We ran r2SCAN meta-GGA on CaPdAg2 [Cmcm] and found that its heat of formation is -0.35 eV per atom.
When CoPO4 [Cmcm] is calculated with r2SCAN+U, the energy offset ΔE to the next same-spin valence band is 0.19 eV.
We ran r2SCAN meta-GGA on Mg2ZnNpO6 [R3] and found that its energy offset ΔE to the next same-spin valence band is 0.43 eV and its energy distance to the opposite-spin VBM is 0.33 eV.
When FeCoPt [I4mm, #107] is calculated with r2SCAN meta-GGA, the G is 78.9 GPa, the Young's modulus is 211 GPa, the Poisson's coefficient ν is 0.33, the density ρ is 13.3 g/cm³, the hydrostatic bulk modulus is 212 GPa and the universal anisotropy index A^U is 2.2.
We ran HSE06 hybrid DFT on C₆H₉ClN₂O₂ [C2/c, #15] and found that its calculated VBM–CBM gap is 5.46 eV.
We ran HSE06 hybrid DFT on monoclinic double perovskite Sr₂NiTeO₆ and found that its calculated smallest direct gap is 3.82 eV and its calculated band-gap energy (incl. SOC) is 3.82 eV. Experimentally, it has a band gap of 3.97 eV (powder, diffuse reflectance) and a band gap of 3.71 eV (powder, 298 K, diffuse reflectance).
When Fe2Cr(PO4)3 [R-3c] is calculated with r2SCAN+U, the heat of formation is -2.25 eV per atom.
When Fe₆Pd₅Pt [Immm, #71] is calculated with r2SCAN meta-GGA, the average Bader charge of Fe is 0.61 e, the average Bader charge of Pd is -0.55 e and the average Bader charge of Pt is -0.95 e.
We ran r2SCAN meta-GGA on MnFeRuGa [Cm, #8] and found that its d ln μ/d ln V of the magnetic moment μ is 0.96 and its hydrostatic bulk modulus is 161 GPa.
When Rb₂Cu(CO₃)₂ [C2/m, #12] is calculated with r2SCAN shifted to the HSE06 gap, the n(0) is 1.64, the ion-clamped dielectric constant is 2.70, the refractive index n (λ = 589 nm) is 1.69, the zero-frequency electronic birefringence Δn(0) is 0.299, the Δn at 589 nm is 0.378 and the Abbe no. is 16.
When VWFe [P4/nmm, #129] is calculated with r2SCAN meta-GGA, the magnetic moment is 0.54 μB/atom.
We ran r2SCAN+rVV10 on the 155Gd Mössbauer effect in CsRbGd₂S₄ [P6̄m2, #187] and found that its gadolinium isomer shift δ_IS (rel. to source in SmPd₃ matrix) is 0.51 mm/s, its quadrupole coupling eQV_zz at the Gd site is 2.29 mm/s, its principal component of the electric field gradient at the gadolinium site is 5.20 ×10²¹ V/m² and its quadrupole asymmetry parameter for gadolinium is 0.01.
When Sr₂Zn₅Sn₃ [P4mm, #99] is calculated with r2SCAN meta-GGA, the average volume of strontium atoms by Bader partitioning is 20.2 Å³, the average volume of zinc atoms by Bader partitioning is 19.5 Å³ and the average volume of tin atoms by Bader partitioning is 31.5 Å³.
When NiRh₂Te₂ [Ibam, #72] is calculated with r2SCAN meta-GGA, the Te 5p electron count per atom (filled states) is 4.0 and the E_F-referenced center of mass of the occupied Te 5p partial DOS is -4.94 eV.
We ran r2SCAN meta-GGA on Pd₈Cu₂Al [C2/m, #12] and found that its calculated VBM–CBM gap is 0.00 eV.
When K₂WBr₂Cl₄ [I4/m, #87] is calculated with r2SCAN+U+rVV10, the average Bader charge of K is 0.87 e, the average Bader charge of W is 2.04 e, the average Bader charge of Br is -0.62 e and the average Bader charge of Cl is -0.63 e.
We ran r2SCAN+U on KFeHBP₂O₉ [P1̄, #2] and found that its electron density-of-states effective mass is 35 m_0, its effective conduction band density of states (300 K) is 5.2e+21 cm⁻³, its splitting between the lowest CB and the next like-spin CB is 0.00 eV, its hole effective mass is 12 m_0, its DOS effective mass m*_DOS (holes) is 10 m_0 and its VB effective density of states at 300 K is 8.2e+20 cm⁻³.
When HfTi₂Al₅ [I4/mmm, #139] is calculated with r2SCAN meta-GGA, the ω_p is 3.97 eV, the square root of the mean-square Fermi velocity is 4.32 ×10⁵ m/s, the electrical resistivity times electron MFP is 14.9 ×10⁻¹⁶ Ω m², the minimum plasma frequency is 3.18 eV, the maximum plasma energy ħω_p is 4.31 eV and the ρλ along the most favorable axis is 13.1 ×10⁻¹⁶ Ω m².
When Pt₅SiAs [P4/mmm, #123] is calculated with r2SCAN meta-GGA, the average volume of platinum atoms by Bader partitioning is 17.7 Å³, the average volume of silicon atoms by Bader partitioning is 6.8 Å³ and the average volume of arsenic atoms by Bader partitioning is 14.2 Å³.
When Hf₃TiC₂Se₂ [P3m1, #156] is calculated with r2SCAN meta-GGA, the reflection dip wavelength λ_dip is 400 nm and the reflectance at the dip is 30 %.
We ran HSE06 hybrid DFT on RbMnTiSe₃ [P2₁/m, #11] and found that its calculated VBM–CBM gap is 1.62 eV.
We ran r2SCAN meta-GGA on YRhSi₃ [I4mm, #107] and found that its ω_p is 4.36 eV, its square root of the mean-square Fermi velocity is 6.54 ×10⁵ m/s, its electrical resistivity times electron MFP is 17.9 ×10⁻¹⁶ Ω m², its minimum plasma frequency is 4.05 eV, its maximum plasma energy ħω_p is 4.51 eV and its ρλ along the most favorable axis is 17.4 ×10⁻¹⁶ Ω m².
We ran r2SCAN meta-GGA on Sr₂PtHfO₆ [Fm3̄m, #225] and found that its bulk modulus K is 185 GPa.
We ran r2SCAN+U on gamma-sodium ferrite and found that its Pugh's ductility index (B/G) is 3.19, its v_l is 5.54 km s⁻¹, its shear wave velocity is 2.60 km s⁻¹, its average sound velocity is 2.93 km s⁻¹, its characteristic Debye temperature Θ is 363 K and its minimum lattice thermal conductivity is 1.0 W/m·K.